First-principles data

Formula  Space group  Case  Functional  Remark  Result  measured
Ni₂TbB₂C  I4/mmm  -  r²SCAN  4f moments left out  total magnetic moment per atom 0.00 μB per atom  -
Fe₂TaB₂  P4/mbm  (1 1 1) surface plane  r²SCAN  on (111), next to Fe and Ta  kinetic barrier to dissociation of surface-bound H₂ with the r2SCAN meta-GGA 0.06 eV; r2SCAN TS energy for H₂ dissociation relative to the gas-phase molecule and clean surface -0.56 eV; final-state energy for H₂ dissociation onto adjacent sites (r2SCAN) -1.28 eV  -
PbLa₂Te  R3̄m  -  r2SCAN+rVV10  -  formation energy -1.36 eV per atom  -
SrBi₂O₇B₂  P6₃/m  -  r²SCAN  -  compression modulus 73 GPa  -
ZnNi₂Dy₂  Cmmm  -  r²SCAN  -  calculated density 9.02 g/cm3; signed distance to the hull of all other phases (positive above) 31 meV per atom; density of states at the Fermi level 0.64 per eV per atom  -
BaCaGdNbO6  P222  -  r²SCAN  -  calculated electronic band gap 3.46 eV  -
ZnSiBi₂  I4̄2d  (1 0 0) surface plane  r²SCAN  -  specific surface energy 0.51 J/m2  -
Zr₃MgN  Pm3̄m  -  r²SCAN  -  calculated density 5.62 g/cm3; signed distance to the hull of all other phases (positive above) 34 meV per atom; cohesive energy E_c 5.52 eV per atom; density of states at the Fermi level 0.46 per eV per atom  -
AgBi3S5  C2/m  -  r2SCAN+rVV10  -  volume per atom 24.5 Å3/atom  volume 24.56 Å³/atom (293 K, diffraction)
Cu3PSe2S2  Pmn21  -  r²SCAN  -  calculated density 4.94 g/cm3; signed distance to the hull of all other phases (positive above) 19 meV per atom; cohesive energy E_c 3.52 eV per atom  -
ilmenite-type ZnSiO3  R-3  (0001) surface  HSE06, as a correction to r2SCAN  -  electron affinity χ calculated with HSE06 0.94 eV; IP (HSE06, most stable facet) 6.88 eV  -
C1b PtMnSb  -  (3 3 1) surface plane  r²SCAN  -  specific surface energy 1.13 J/m2  -
NaGeTe₂  P1̄  (1 0 0) surface plane  r2SCAN+rVV10  -  ionization energy 4.00 eV  -
Ba2SrMoO6  P21/c  -  G₀W₀@r2SCAN (with r2SCAN's spin-orbit coupling added)  -  calculated direct bandgap E_g,dir (G0W0 with SOC) 4.08 eV; calculated direct QP gap minus fundamental QP gap (G_0W_0, SOC included) 0.06 eV  -
MgCu₂SiS₄  I4̄2m  Vac_Cu⁰  r²SCAN  -  vacancy-induced change in total magnetic moment 0.00 μ_B  -
WGe2  I4/mmm  (001) surface, slab: large  r²SCAN  -  r²SCAN adsorption energy of H -0.25 eV; r²SCAN adsorption energy of N -0.82 eV; E_ads(H) − E_ads(N) (r2SCAN) 0.569 eV  -
Sc₄SiTe₃  P2/c  -  r2SCAN+rVV10  -  calculated density 5.08 g/cm3; signed distance to the hull of all other phases (positive above) 3 meV per atom; cohesive energy E_c 4.90 eV per atom; density of states at the Fermi level 0.45 per eV per atom  -
γ-CuBr  F-43m  -  an optimally tuned hybrid with spin-orbit coupling  -  calculated electronic band gap 2.93 eV  band gap 2.94 eV (cubic, 293 K)
ordered Cd₀.₇₅Zn₀.₂₅Se  P4̄3m  -  r2SCAN+rVV10, without spin-orbit coupling, averaged at 300 K, over all directions  -  direction-averaged hole mass 0.80 mₑ  -
chalcopyrite InAuSe₂  -  -  r2SCAN+rVV10  -  volume per atom 27.3 Å3/atom  -
HgAg₂SiSe₄  I4̄2m  (0 0 1) surface plane  HSE06, as a correction to r2SCAN+rVV10  -  HSE06 depth of the valence band maximum below the vacuum level 5.37 eV; EA (HSE06, most stable surface) 4.34 eV  -
MAX-phase GaV₂C  -  Fᵢ  revTPSS  -  binding energy of an extra fluorine atom to the host lattice 0.99 eV; ΔV_rel(F_i) 9.7 Å3; M_tot(host cell + one F atom) − M_tot(host cell) 0.00 μ_B  -
ilmenite-type ZnTiO3  R-3  -  HSE06  -  calculated electronic band gap 4.77 eV  band gap 3.1 eV
cubic antiperovskite Li₃OBr  -  -  the study of doping limits (r2SCAN+rVV10, against HSE06's band edges)  -  n-type doping limit (E_CBM − E_F) 0.85 eV; p-type doping limit relative to the valence band maximum 0.33 eV  -
Ag₂SiSe₃  Cmc2₁  -  DD-RSH-CAM with spin-orbit coupling  -  calculated electronic band gap 1.88 eV  -
Ti₃Zr₄  P6₃/m  (123̄0) surface plane  r²SCAN  -  specific surface energy 1.95 J/m2  -
NaSc4S5  R-3m  -  r²SCAN  -  total magnetic moment per atom 0.00 μB per atom  -
ScTeSe₄  C2/m  -  r2SCAN+rVV10  -  total magnetic moment per atom 0.00 μB per atom  -
Sn₂₃IrRh₃₆  R3  -  r²SCAN  -  volume per atom 17.7 Å3/atom  -
Zn4P6ON12  I-43m  (100) surface  r2SCAN+rVV10  -  χ (semilocal DFT) 3.25 eV; ionization potential (semilocal DFT) 6.73 eV  -
distorted 1T-NbTe₂  -  -  r²SCAN  -  shear modulus 20 GPa; modulus of elasticity in tension 50 GPa  -
Bi₂LuO₄I  P4/mmm  (0 0 1) surface plane  r²SCAN  may be polar  specific surface energy 0.81 J/m2  -